First-principles data

Within PBEsol+DMFT, B20 MnGe (biaxially strained by +2% in the (111) plane, cell otherwise fixed) is found to have a largest lasting moment of a d shell in the paramagnet of 1.563 μB, a largest instantaneous moment of a d shell of 2.447 μB and a mass enhancement of the quasiparticles of 3.298.
CdGeCl6 in R-3 was studied in optB86b-vdW (remark: doubtful), where its hole mass (harmonic mean over directions) equals 1.966 m_e.
Within PET-OMat-S+D3(BJ) (machine-learned potential), FeC4N6 in P42/mnm is found to have a shear modulus (Hill average) of 19.86 GPa, a Young's modulus (Hill average) of 54.51 GPa, an elastic constant C11 of 56.75 GPa, an elastic constant C12 of 50.70 GPa, an elastic constant C13 of 112.4 GPa and an elastic constant C33 of 329.3 GPa.
Ti3VAl2N2 in P-6m2 was studied in MACE-MPA-0 (machine-learned potential), where its transverse speed of sound in a polycrystal equals 4.995 km/s and its elastic Debye temperature equals 704.2 K.
Within rSCAN, TlAlPo2 in I4/mcm is found to have a volume of 34 Å³/atom.
Cu3Bi in I4/mmm (in the Ni3Bi lattice) was studied in PBEsol, where its density of states within about 0.2 eV of the Fermi level equals 0.324 states/eV per atom and its mean Fermi velocity equals 9.057 10⁵ m/s.
Within PBEsol, Ta3Hf4 in I4/mmm is found to have a volume of 20 Å³/atom.
Sr2YCo3O8 in I4/mcm was studied in PBE+U, where its largest spin moment on one atom equals 2.870 μB.
Within mBEEF, Hf3Cr2In3 in Immm (ferromagnetic) is found to have a net moment of 0.6 μB/atom.
D019 WIr3 (-1.6% equibiaxial strain in (11-20)) was studied in r2SCAN, where its volume equals 14 Å³/atom. Experiment gives unstrained WIr3 (P63/mmc) a volume of 14.35 Å³/atom (diffraction).
CsCN in Pmmn was studied in MACE-MPA-0 (machine-learned potential), where its lowest optical phonon at the zone centre (negative if imaginary) equals 33.40 cm⁻¹.
Within r2SCANh, K4Ta3NbO12 in Im-3m is found to have a computed smallest direct gap of 3.203 eV.
NbCoPb in P-62m was studied in r2SCAN, where its density of states within about 0.2 eV of the Fermi level equals 0.643 states/eV per atom, its spin polarisation near the Fermi level equals 61.46 % and its largest spin moment on one atom equals 1.247 μB.
Within HSE06, CuTaVO6 in P1 (remark: not the ground state) is found to have a net moment of 0.1 μB/atom.
Within r2SCAN, HfZr2Zn3 in I4/mmm is found to have a computed band gap of 0.0 eV.
BaHfAs2 in P63/mmc was studied in r2SCAN, where its energy of formation equals -1.3 eV/atom.
SmCuO2 in R-3m was studied in HSE06, where its largest spin moment on one atom equals 5.019 μB.
Within HSE06+D3(BJ), Mo3WS8 in Imm2 is found to have a mean electron mass of 0.57 m_e.
Within r2SCAN+rVV10, MnSe in P-3m1 is found to have a net moment of 0.0 μB/atom.
Within r2SCAN+D3(BJ), C2N4O4Se3 in C2/c (in the C2N4O4S3 lattice) is found to have a mean electron mass of 1.90 m_e.
Within M08-SO, In6AsSb5 in Pmm2 (in the Ga6AsSb5 lattice) is found to have a computed smallest direct gap of 2.458 eV.
Within MACE-MPA-0 (machine-learned potential), Nb3Mn2Pd in P4/mmm is found to have a volume of 15 Å³/atom.
GaTaO4 in Imm2 was studied in HSE06, where its computed band gap equals 4.0 eV. In experiments on GaTaO4 (P2/c), the band gap is 4.61 eV (powder, diffuse reflectance).
YTaGa in P4/nmm was studied in r2SCAN+rVV10, where its volume equals 22 Å³/atom.
Within OFR2, Ca2AlCrF10 in P-1 (pressure: 6 GPa) is found to have a net moment of 0.2 μB/atom.
Within HSE06+D3(BJ), C14H14N4O4 in P-1 is found to have a computed smallest direct gap of 3.219 eV.
Within PBEsol, K6OSe2 in P-3m1 (applied [1-100]–[0001] shear of +3%) is found to have a median energy of the optical transitions of 5.378 eV, an energy relative to the unstrained cell of 0.997 meV/atom and a shear stress of 0.376 GPa.
Within PBEsol, HgGa4As4S in R3m (biaxially strained by +2.4% in the (10-10) plane, cell otherwise fixed) is found to have an energy relative to the unstrained cell of 12.43 meV/atom and a mean in-plane stress, positive in tension of 3.530 GPa.
Na2Nb2Se3S in P3m1 was studied in MACE-MPA-0 (machine-learned potential), where its bulk modulus equals 74 GPa.
Within PBEsol, SrEuGa8 in C2/m is found to have a lattice constant a of 11.39 Å, a lattice constant b of 4.393 Å, a lattice constant c of 8.672 Å, a density of 6.596 g/cm³, a mean distance to the nearest neighbour of 2.679 Å and a β of the conventional cell of 112.3 °.
Mn3Cu2Ag3 in Immm was studied in PBEsol+DMFT, where its computed band gap equals 0.0 eV.
ScSnN2 in P4/mmm was studied in PBEsol, where its volume equals 12 Å³/atom.